Calculated properties

crystal, symmetry, case, theory, remark, result, experiment
Ni7CoSi4, "P-3m1, trigonal", -, DFT (PBE), -, calculated bandgap energy 0.00 eV, -
CrCl3, -, isolated sheet, rSCAN, -, ionization potential 7.49 eV, -
BaSrO2, R-3m, -3.6% biaxial strain in the (11-20) plane, DFT (PBEsol), -, "average in-plane normal stress (+ tensile, − compressive) -6.312 GPa", -
Ca2SiO4, P21/c, -4.5% uniaxial strain along [100], DFT (PBEsol), -, volume 13.2 Å^3/atom, unstrained Ca2SiO4 (P21/c): volume 12.24 Å³/atom (diffraction)
RuIrTi2Si4, "Pm, monoclinic", -, PET-OMat-S (machine-learned potential), -, lowest optical phonon frequency at Γ (imaginary shown as negative) 77.76 1/cm, -
NbZrHf2O8, "Pmm2, orthorhombic", -, r2SCAN meta-GGA, doubtful: it includes the strain energy of another functional's geometry, E_form -3.53 eV per atom, -
PbMg2, "P-3m1, trigonal", -, PET-MAD-S 1.6 (machine-learned potential), -, E_form -0.02 eV per atom, "PbMg2 (antifluorite, Fm-3m): formation enthalpy -52.72 kJ/mol (300 K)"
Ti2N2FBr, "Pmm2, orthorhombic", -, SevenNet-0+D3(BJ) (machine-learned potential), -, volume 14.6 Å^3/atom, -
Al2O3, "R3m, rhombohedral", -, r2SCAN meta-GGA, -, unit-cell edge length a 3.003 Å; lattice constant c 17.34 Å; volumetric mass density 3.751 g/cm³; average nearest-neighbor distance 1.864 Å, "Al2O3 (α (corundum), R-3c): density 3.96 g/cm³ (ceramic, 99.9% pure)"
AlAgTe2, "Amm2, orthorhombic", -, r2SCAN+rVV10, -, D(E) averaged from about 0.2 eV below to about 0.2 eV above EF 0.220 states/eV per atom; ⟨vF⟩ 9.462 10⁵ m/s, -
HfSiO4, "P-6m2, hexagonal", "(10-10) plane strained biaxially by +2%, remaining dimensions unchanged", r2SCAN meta-GGA, -, lowest optical phonon frequency at Γ (imaginary shown as negative) 42.49 1/cm; average high-frequency dielectric constant 2.164; long-wavelength refractive index n∞ averaged over polarisation directions 1.471, unstrained HfSiO4 (phase not stated): electronic permittivity 3.8
Co2NiSi6, C2/m, C2/m order, vdW-DF-cx, doubtful: it includes the strain energy of another functional's geometry, energy relative to the Immm ordering 0.989 meV/atom, -
NbCr2Si6, C222, +1% biaxial strain in the (001) plane, DFT (PBEsol), -, volume 12.8 Å^3/atom, -
In2PAs, "P-4m2, tetragonal", -, r2SCAN meta-GGA, without LO-TO splitting, top zone-centre optical mode 298 1/cm, -
VZr2Sc, "Pmm2, orthorhombic", -, PET-OMat-S (machine-learned potential), -, bulk elastic modulus 68 GPa, -
Pt6GeSi2, P-6, -, DFT (PBEsol), -, volume 14.6 Å^3/atom, -
CoMoSi, "F-43m, cubic", -, DFT (PBEsol), -, E_form -0.25 eV per atom, -
WS2, P63/mmc, -2.4% biaxial strain in the (0001) plane, PET-MAD-S 1.6+D3(BJ) (machine-learned potential), -, lowest optical phonon frequency at Γ (imaginary shown as negative) 18.68 1/cm, -
Ta2Nb4AsP5, Imm2, -, PET-OMAD-S (machine-learned potential), -, lowest optical phonon frequency at Γ (imaginary shown as negative) 56.75 1/cm, -
CuMgS2, P-6m2, -, MACE-MPA-0 (machine-learned potential), without LO-TO splitting, top zone-centre optical mode 477 1/cm, -
V2Cu3Sb4, "P6_3/mmc, hexagonal", -, SevenNet-0 (machine-learned potential), -, volume 18.8 Å^3/atom, -
Ge3N4, "I-43d, cubic", -, DFT-LDA, -, relative energy vs. the P63/m polymorph 50.63 meV/atom, -
PbSrTi2O6, Amm2, -, MACE-MPA-0 (machine-learned potential), -, bulk elastic modulus 68 GPa, -
RuCoNi2, F-43m, -, DFT (PBE), doubtful, D(E) averaged from about 0.2 eV below to about 0.2 eV above EF 1.344 states/eV per atom; spin polarization near EF -28.14 %, -